How well do first-principles methods describe K3B2Ta3O12 (P-62m)?

### Lattice constant c
| source | value | notes |
|---|---|---|
| DFT (PBEsol) | 3.905 Å | calculated |
| r2SCAN meta-GGA | 3.909 Å | calculated |
| lab | 3.899 Å | diffraction |
| lab | 3.899 Å | 295 K |

### Volume
| source | value | notes |
|---|---|---|
| r2SCAN meta-GGA | 13.1 Å³/atom | calculated |
| DFT (PBEsol) | 13.11 Å³/atom | calculated |
| MACE-MPA-0 (machine-learned potential) | 13.5 Å³/atom | calculated |
| r2SCAN+rVV10 | 13.01 Å³/atom | calculated |
| DFT (PBE) | 13.45 Å³/atom | calculated |
| r2SCANh | 13.01 Å³/atom | calculated |
| HSE06 hybrid DFT | 13.08 Å³/atom | calculated |
| SevenNet-l3i5+D3(BJ) (machine-learned potential) | 13.31 Å³/atom | calculated |
| lab | 13.02 Å³/atom | diffraction |